LiAg<sub>2</sub>HS<sub>2</sub> in R3m by PBE → magnetic moment per atom 0.00 μB/atom
LaReN<sub>3</sub> in R-3c by r²SCAN → magnetic moment per atom 0.00 μB/atom
NdB2N2Br3 in Pma2 by r2SCAN+rVV10 (remark: 4f moments left out) → magnetic moment per atom 0.00 μB/atom
CeTh<sub>2</sub>O<sub>4</sub>S<sub>2</sub> in I4/mmm, temperature: 300 by PBEsol → lattice thermal conductivity along the most conductive direction at room temperature from the Boltzmann transport equation with PBEsol 12.43 W/m·K, smallest eigenvalue of the κ<sub>lat</sub> tensor at room temperature (PBEsol) 5.40 W/m·K, PBEsol lattice thermal conductivity anisotropy κ<sub>max</sub>/κ<sub>min</sub> at room temperature 2.3, orientation-averaged κ<sub>ph</sub> at room temperature with all elements monoisotopic, from PBEsol Boltzmann transport 10.12 W/m·K, average fractional linewidth Γ/ω at room temperature from the phonon BTE with PBEsol force constants 1.5 %, thermal-conductivity-weighted median phonon mean free path Λ<sub>50</sub> at room temperature (Boltzmann transport, PBEsol) 44.8 nm
TaMoSe3Br in P3m1 by HSE06 → theoretical bandgap 0.75 eV
Y<sub>4</sub>SbTe<sub>3</sub> in Pm-3m by r²SCAN → hyperbolic window width ΔE 0.00 eV, C* value in CIELAB colour space 8, CIELAB L* 52, redness (a*) -1, CIELAB yellow-blue coordinate b* -8, lowest plasma energy E<sub>p</sub> over electric-field directions 4.96 eV
stumpflite (PtSb) by r2SCAN+rVV10 → ΔH<sub>f</sub> -0.42 eV per atom; vs measured: formation enthalpy = -105 kJ/mol (298.15 K, direct synthesis calorimetry)
CsAgCl<sub>3</sub> in I4/mmm by r2SCAN+rVV10 → calculated density 4.29 g cm⁻³, E<sub>compound</sub> − E<sub>competing</sub> phases -40 meV per atom, cohesive energy 2.99 eV per atom, DOS at E<sub>F</sub> 0.18 per eV per atom